Computed values

- IrPtAl2 [P4/mmm]: MACE-MPA-0 (machine-learned potential) cell volume per atom 14.2 A^3/atom
- zinc-blende ClCu [F4̄3m]: r2SCAN cell volume per atom 19.2 A^3/atom; vs experiment: volume = 19.90 Å³/atom (diffraction)
- GeO₆SnZn₂ [R3], ε_biax = +1.2% in the (0001) plane: rigid-ion Morse (force field) cell volume per atom 10.6 A^3/atom
- Al₂Ir [P4/mmm], ε_biax = +3% in the (001) plane: PBE cell volume per atom 18.1 A^3/atom
- B₂CoFe [Amm2]: PBE cell volume per atom 7.9 A^3/atom
- CO₄Si [Cmmm]: SevenNet-l3i5+D3(BJ) (machine-learned potential) (remark: doubtful: it relaxed to a cell whose proportions differ from the given one's by over 8%) cell volume per atom 7.6 A^3/atom
- Ag₃Bi₂ [P3̄m1]: PET-OMAD-S (machine-learned potential) cell volume per atom 23.4 A^3/atom
- CrN₂Ta [P6̄]: PBE cell volume per atom 10.3 A^3/atom
- BrGaS [Pmmn], -2.4% [010] uniaxial strain: PBE+D3(BJ) cell volume per atom 22.9 A^3/atom
- CuPZr [P6̄2m]: SevenNet-l3i5 (machine-learned potential) cell volume per atom 15.2 A^3/atom
- trigonal Te [P3₂21]: PET-OMat-S+D3(BJ) (machine-learned potential) cell volume per atom 32.8 A^3/atom; vs experiment: volume = 34.00 Å³/atom (diffraction)
- cubic O₂Zr [Fm3̄m]: PBEsol cell volume per atom 10.9 A^3/atom; vs experiment: volume = 11.34 Å³/atom (diffraction)
- C₄MoTa₂V [C2/m], ε_biax = +1% in the (001) plane: r2SCAN cell volume per atom 10.6 A^3/atom
- Cr₃P₂Ru₃ [Pm]: LDA cell volume per atom 12.2 A^3/atom
- Cd₄MgTe₆Zn [Cm], ε_biax = +0.5% in the (001) plane: PET-MAD-S 1.6+D3(BJ) (machine-learned potential) cell volume per atom 33.2 A^3/atom
- B2 YZn [Pm-3m]: PBE cell volume per atom 22.9 A^3/atom; vs experiment: volume = 22.56 Å³/atom (diffraction)
- tetragonal AgO: PET-OMAD-S+D3(BJ) (machine-learned potential) cell volume per atom 12.7 A^3/atom; vs experiment: volume = 13.31 Å³/atom (diffraction)
- shandite (Ni₃Pb₂S₂), ε_biax = -1.5% in the (0001) plane: r2SCAN cell volume per atom 17.5 A^3/atom; vs experiment: unstrained Ni3Pb2S2 (R-3m): volume = 17.51 Å³/atom (diffraction)
- marcasite-type OsP2 [Pnnm], +1% uniaxial strain along [100]: MACE-MPA-0 (machine-learned potential) cell volume per atom 14.9 A^3/atom; vs experiment: unstrained OsP2 (Pnnm): volume = 14.64 Å³/atom (diffraction)
- Ba₄CoMoO₈ [Cmmm]: PBE+U cell volume per atom 16.1 A^3/atom
- CuGa₃Sm [I4̄m2]: r2SCAN cell volume per atom 18.6 A^3/atom; vs experiment: CuGa3Sm (I4mm): volume = 18.13 Å³/atom (293 K, diffraction)
- FeB-type SiTi, +1.5% [010] uniaxial strain: PBE cell volume per atom 15.0 A^3/atom
- Zn3Si2GeN6 [P31m], +1.6% uniaxial strain along [11-20]: PBE cell volume per atom 11.2 A^3/atom
- Al₂N₆Sc₃Y [C2], ε_biax = -2% in the (001) plane: r2SCAN cell volume per atom 10.7 A^3/atom
- Cd₂S₃Zn [Imm2]: PET-OMat-S (machine-learned potential) cell volume per atom 24.0 A^3/atom
- C₂GeTa [P6₃mc]: PBE cell volume per atom 13.4 A^3/atom
- B₃In₃Sc [R3m], ε_biax = +4.5% in the (0001) plane: PET-OMat-S (machine-learned potential) cell volume per atom 22.5 A^3/atom
- Co₂NiSi₆ [Immm], under an applied pressure of 10 GPa: GFN1-xTB (tight binding) cell volume per atom 13.1 A^3/atom
- Mo₂STe₃ [Imm2], ε_biax = +0.5% in the (010) plane: rev-vdW-DF2 cell volume per atom 23.9 A^3/atom
- MnSSeZn [R3m]: AM05 (remark: not the ground state) cell volume per atom 17.4 A^3/atom
- D023 ZrAl3 [I4/mmm], at 2 GPa: PET-OMat-S (machine-learned potential) cell volume per atom 17.1 A^3/atom; vs experiment: ZrAl3 (I4/mmm) at ambient pressure: volume = 17.34 Å³/atom (diffraction)
- W2MoReS8 [Imm2]: PBE+D3(BJ) cell volume per atom 17.3 A^3/atom